crystal  space group  system  functional  result  measured
TiScLiO4  Cmcm  -  HSE  computed energy band gap 5.06 eV  -
AlTi2ZrSi  I4/mmm  -  r²SCAN  highest magnetic moment on any atom 0.71 μ_B; magnetisation μ0M 0.00 T; abs((N_↑ − N_↓)/(N_↑ + N_↓)) at EF 0.0 %; energy of the lowest non-ferromagnetic order relative to the ferromagnetic state -2 meV per magnetic atom  -
VFeBa2O5  I4mm  -  r2SCAN+U  ΔEf -2.48 eV per atom  -
AgRb2Cl3  Pnma  -  HSEsol  ΔEf -1.61 eV per atom  -
WFeRa2O6  I4/mmm  -  r²SCAN  computed energy band gap 0.44 eV  -
SnBiAgSe3  P3m1  -  r2SCAN+rVV10  ΔEf -0.36 eV per atom  -
BaAl2O4  P-62c  -  r²SCAN  volume per atom 14.9 Å^3/atom  BaAl2O4 (P6322): volume = 14.82 Å³/atom (diffraction)
Li4OI2  I4/mmm  -  GGA-PBE  volume per atom 20.2 Å^3/atom  -
Al5Mo  P6322  -  GGA-PBE  ΔEf -0.24 eV per atom  -
BC8N  Pm  -  r2SCAN+rVV10  volume per atom 8.7 Å^3/atom  -
LiPd2GaO6  P-31m  -  r²SCAN  total magnetic moment per atom 0.00 μ_B/atom  -
NiAs-type VP  P63/mmc  -  r²SCAN  highest magnetic moment on any atom 1.14 μ_B; magnetisation μ0M 0.00 T; abs((N_↑ − N_↓)/(N_↑ + N_↓)) at EF 0.0 %; energy of the lowest non-ferromagnetic order relative to the ferromagnetic state -61 meV per magnetic atom  -
NbBiBa2O6  Fm-3m  -  r²SCAN  total magnetic moment per atom 0.00 μ_B/atom  -
PtPb2I6  P-1  -  r2SCAN+rVV10  ΔEf -0.52 eV per atom  -
ZnAuNi6N2  Fm-3m  -  r²SCAN  ΔEf -0.10 eV per atom  -
CuF2  Pna21  -  r2SCAN+rVV10  highest magnetic moment on any atom 0.74 μ_B; magnetisation μ0M 0.00 T; energy of the lowest non-ferromagnetic order relative to the ferromagnetic state -23 meV per magnetic atom  CuF2 (P21/c): ordered moment = 0.75 μB (for Cu, at 1.9 K, by neutron diffraction, on a powder)
AlLiS2  P-4m2  -  r2SCANh  volume per atom 19.4 Å^3/atom  -
IrAgP2Se6  P-31c  -  r2SCAN+rVV10  ΔEf -0.20 eV per atom  -
La2Cd3Cl12  P-3  no spin  r2SCAN+rVV10  shear modulus 14 GPa; Young's modulus E 37.1 GPa  -
Ir2YP2  P3121  -  r²SCAN  crystallographic density Dx 9.96 g cm⁻³; formation energy with respect to competing phases 68 meV per atom; cohesive energy (E_coh) 6.05 eV per atom; Fermi-level density of states 0.66 per eV per atom  -
ReMnRa2O6  R-3m  -  r²SCAN  highest magnetic moment on any atom 4.12 μ_B; magnetisation μ0M 0.16 T; abs((N_↑ − N_↓)/(N_↑ + N_↓)) at EF 100 %  -
Ti2Ga  I4/mcm  -  GGA-PBE  ΔEf -0.31 eV per atom  Ti2Ga (P63/mmc): formation enthalpy = -117 kJ/mol, or -0.404 eV per atom (give or take 0.015, by high-temperature direct synthesis calorimetry)
MnRuO4  Cmmm  -  r²SCAN  crystallographic density Dx 6.14 g cm⁻³; formation energy with respect to competing phases 10 meV per atom; cohesive energy (E_coh) 5.07 eV per atom; Fermi-level density of states 0.28 per eV per atom  -
uvarovite (Cr2Ca3Si3O12)  -  -  r2SCAN+U  total magnetic moment per atom 0.00 μ_B/atom  -